Calculated properties

With GGA-PBE, we obtain for stannite-type SnMnCu₂S₄ (+1.5% [100] uniaxial strain) a c lattice constant of 10.85 Å, a density ρ of 4.281 g/cc, an average nearest-neighbor distance of 2.353 Å, a shortest Sn–neighbor distance in the first coordination shell of 2.482 Å and a maximum first-shell bond length around tin of 2.482 Å. Measurements on unstrained SnMnCu2S4 (I-42m) find a = 5.548, c = 10.844 Å (single crystal, 293 K, single-crystal X-ray diffraction). Measurements on unstrained SnMnCu2S4 (tetragonal, I-42m) find a density of 4.32 g/cm³ (X-ray density). Calculations on SnMgO₂ in No. 99 (under an applied pressure of 2 GPa) with PBE+D3(BJ) (remark: doubtful) yield a c lattice constant of 4.282 Å. Calculations on ordered Ba₀.₅Sr₀.₅Bi₃ in No. 123 (-1% [100] uniaxial strain) with GGA-PBEsol yield a c lattice constant of 10.22 Å, a density ρ of 9.639 g/cc, an average nearest-neighbor distance of 3.524 Å, a shortest Sr–neighbor distance in the first coordination shell of 3.520 Å, a maximum first-shell bond length around strontium of 3.551 Å and an average strain perpendicular to the loading direction of 0.430 %. Calculations on SnPbCl₄ in No. 166 (ε_biax = -3.6% in the (112̄0) plane) with GGA-PBE yield a c lattice constant of 23.42 Å, a density ρ of 4.640 g/cc, an average nearest-neighbor distance of 2.937 Å, a shortest Sn–neighbor distance in the first coordination shell of 2.926 Å, a maximum first-shell bond length around tin of 3.063 Å and a relative change in the (112̄0) interplanar spacing of 4.265 %. With r2SCAN meta-GGA, we obtain for InSc₂ in No. 194 (ε_biax = -1.2% in the (101̄0) plane) a c lattice constant of 6.213 Å, a density ρ of 4.981 g/cc, an average nearest-neighbor distance of 2.970 Å, a shortest In–neighbor distance in the first coordination shell of 2.902 Å, a maximum first-shell bond length around indium of 3.342 Å and a relative change in the (101̄0) interplanar spacing of 0.882 %. Measurements on unstrained InSc2 (P63/mmc) find a = 5.05, c = 6.3 Å (powder). Calculations on Li₂ClF in No. 123 (+3% [100] uniaxial strain) with GGA-PBE yield a c lattice constant of 4.594 Å, a density ρ of 2.107 g/cc, an average nearest-neighbor distance of 2.297 Å, a shortest Li–neighbor distance in the first coordination shell of 2.297 Å, a maximum first-shell bond length around lithium of 2.421 Å and an average strain perpendicular to the loading direction of -0.493 %. With rVV10, we obtain for AlBAs₂ in No. 156 (remark: doubtful) a c lattice constant of 12.89 Å. With GGA-PBEsol, we obtain for MnCsSb in No. 129 (remark: doubtful) a c lattice constant of 9.028 Å. As measured, MnCsSb (P4/nmm) has c = 8.891 Å (powder, 10 K, neutron diffraction).